[r2SCAN+rVV10] KYP4O12 (space group C2/c): average volume per atom = 12.6 Å³/atom; vs experiment: volume = 12.97 Å³/atom (293 K, diffraction)